Simulation summary

Compound	Symmetry	Case	Functional	Remark	Result	experiment
tetragonal MoNiSr<sub>2</sub>O<sub>6</sub>	-	-	PBE	not the ground state	atomic volume 12 Å³ per atom	volume = 12.16 Å³/atom (diffraction)
VTa<sub>3</sub>S<sub>10</sub>	P4mm	under 4 GPa pressure	vdW-DF-cx	-	mean density of states in a window of roughly ±0.4 eV centred on E<sub>F</sub> 0.490 states/eV per atom; spin polarization near the Fermi level 5.36 %	-
PbSi<sub>3</sub>C<sub>2</sub>Ge<sub>2</sub>	P3m1	under 6 GPa pressure	rev-vdW-DF2	-	length of lattice vector a 3.134 Å; c lattice constant 14.64 Å; ρ<sub>calc</sub> 6.145 g/cm3; mean NN distance 2.137 Å; shortest center-to-vertex distance in the Pb coordination polyhedron 2.416 Å; longest Pb–neighbour distance in the first coordination sphere 2.416 Å	-
Nb<sub>4</sub>AsP<sub>3</sub>	C2	biaxially strained by +1.5% in the (010) plane	PBEsol	-	E<sub>strained</sub> − E<sub>unstrained</sub> 8.059 meV/atom; average of the two in-plane principal stresses (tension taken as positive) 5.513 GPa	-
AlTa<sub>3</sub>C<sub>2</sub> MAX phase	-	biaxially strained by -0.75% in the (0001) plane	PBE	-	atomic volume 13 Å³ per atom	unstrained AlTa3C2 (P63/mmc): volume = 13.18 Å³/atom (293 K, diffraction)
Sn<sub>3</sub>NbS<sub>8</sub>	R-3m	-	MACE-MPA-0 (machine-learned potential)	-	ΔE<sub>f</sub> -0.5 eV atom⁻¹	-
wurtzite CdTe	-	-	Stillinger-Weber (force field)	without LO-TO splitting	ω<sub>max</sub>(Γ) 170 cm⁻¹	CdTe (F-43m): highest zone-centre phonon = 141 cm⁻¹ (Raman scattering)
W2SeTe3	P3m1	-1.2% uniaxial strain along [11-20]	PBE	-	calculated bandgap 0.7 eV	-